Simulation summary

Calculations on LaAuInGe2 [I-4m2] with r2SCAN+D3(BJ)-ATM yield an average volume per atom of 22.1 Å³ per atom.
Calculations on MgCd2Se2Te [Imm2] with DFT-r2SCAN yield an average volume per atom of 30.1 Å³ per atom.
Calculations on HfMoSn [I4mm] with OFR2 yield an average volume per atom of 18.9 Å³ per atom.
With DFT-r2SCAN, we obtain for monoclinic LiAg2Al3O6 [C2/m, No. 12] an average volume per atom of 10.6 Å³ per atom.
With PET-OMat-S (machine-learned potential), we obtain for trigonal Ru2Ni [P-3m1, No. 164] (under biaxial strain of +2.4% in the (0001) plane) an average volume per atom of 13.5 Å³ per atom.
With DFT-r2SCAN, we obtain for monoclinic Ce3Tl3Se2STe3 [Cm, No. 8] (remark: doubtful: the cell isn't fully relaxed) an average volume per atom of 33.8 Å³ per atom.
Calculations on rhombohedral CsK2Cu3As2 [R-3m, No. 166] (at a pressure of 4 GPa) with PBEsol+D3 yield an average volume per atom of 21.6 Å³ per atom.
With SevenNet-0 (machine-learned potential), we obtain for tetragonal KTiF2Cl2 [P4/mmm, No. 123] an average volume per atom of 21.6 Å³ per atom.
Calculations on trigonal Hf2N2S [P-3m1, No. 164] with CHGNet 0.3.0 (machine-learned potential) yield an average volume per atom of 14.5 Å³ per atom.
Calculations on CsRb2Na3P2 [R-3m] with PBEsol+D3(BJ) yield an average volume per atom of 32.2 Å³ per atom.
Calculations on Cs2CoClF5 [I4mm] with DFT-r2SCAN (remark: doubtful: the run may have ended in a false, metastable or unconverged electronic or spin state) yield an average volume per atom of 21.5 Å³ per atom.
With r2SCAN+rVV10, we obtain for ScSb3STe5 [R3m] an average volume per atom of 30.3 Å³ per atom.
Calculations on K2ScCl5 [P4/mmm] with DFT-r2SCAN yield an average volume per atom of 31.2 Å³ per atom.
Calculations on Zr2CSn [R-3m] with vdW-DF2 yield an average volume per atom of 19.6 Å³ per atom.
Calculations on L11 PtCu (under biaxial strain of +3% in the (11-20) plane) with PET-OMAD-S (machine-learned potential) yield an average volume per atom of 13.9 Å³ per atom.
Experiment gives unstrained SiSe2 (Ibam) a volume of 28.25 Å³/atom (diffraction). With DFT-PBEsol, we obtain for tetragonal SiSe2 (silicon(IV) selenide) [I-42d, No. 122] (under biaxial strain of +2.4% in the (001) plane) an average volume per atom of 26.0 Å³ per atom.
With DFT-r2SCAN, we obtain for trigonal RbSnAs [P3m1, No. 156] an average volume per atom of 33.9 Å³ per atom.
Calculations on monoclinic silicon monoarsenide (at a pressure of 6 GPa) with r2SCAN+D3(BJ) yield an average volume per atom of 19.7 Å³ per atom.
Calculations on tetragonal Ga4P3Sb [I-42m, No. 121] with GFN1-xTB (tight binding) yield an average volume per atom of 23.8 Å³ per atom.
With DFT-HSE06, we obtain for cubic Rb2LiInF6 [Fm-3m, No. 225] an average volume per atom of 15.2 Å³ per atom.
With PET-OMat-S+D3(BJ) (machine-learned potential), we obtain for orthorhombic SnGeO4 [Cmmm, No. 65] an average volume per atom of 11.0 Å³ per atom.
With DFT (LDA), we obtain for trigonal In2GeSTe2 [P3m1, No. 156] (remark: doubtful: it relaxed to a cell whose proportions differ from the given one's by over 8%) an average volume per atom of 24.7 Å³ per atom.
With DFT-PBEsol, we obtain for cubic MgInGa4S8 [F-43m, No. 216] ([111] axis strained uniaxially by -1%) an average volume per atom of 19.7 Å³ per atom.
Calculations on stannite Cu2CdSiTe4 [I-42m, No. 121] with B3LYP+SOC yield an average volume per atom of 29.9 Å³ per atom.
With DFT-PBEsol, we obtain for rhombohedral NaGaH [R-3m, No. 166] an average volume per atom of 17.0 Å³ per atom.
Calculations on tetragonal Zr2TiAu [P4/mmm, No. 123] with DFT-r2SCAN yield an average volume per atom of 20.0 Å³ per atom.
With DFT-PBEsol, we obtain for Pb6HgS6Se [R3m] an average volume per atom of 32.6 Å³ per atom.
Calculations on tetragonal RuPdSi [P4/nmm, No. 129] with DFT-r2SCAN yield an average volume per atom of 14.8 Å³ per atom.
With MACE-MPA-0 (machine-learned potential), we obtain for hexagonal TiCu3 [P6_3/mmc, No. 194] an average volume per atom of 13.3 Å³ per atom.
In experiments on HgO (Pnma), the volume is 16.07 Å³/atom (diffraction). With PET-MAD-S 1.6+D3(BJ) (machine-learned potential), we obtain for montroydite (mercury oxide) an average volume per atom of 16.1 Å³ per atom.
With Stillinger-Weber (force field), we obtain for CdZnSeTe [I212121] (at 2 GPa) an average volume per atom of 27.2 Å³ per atom.
Calculations on Ti2CuSn [P4/mmm] with PET-OMat-S (machine-learned potential) yield an average volume per atom of 16.7 Å³ per atom.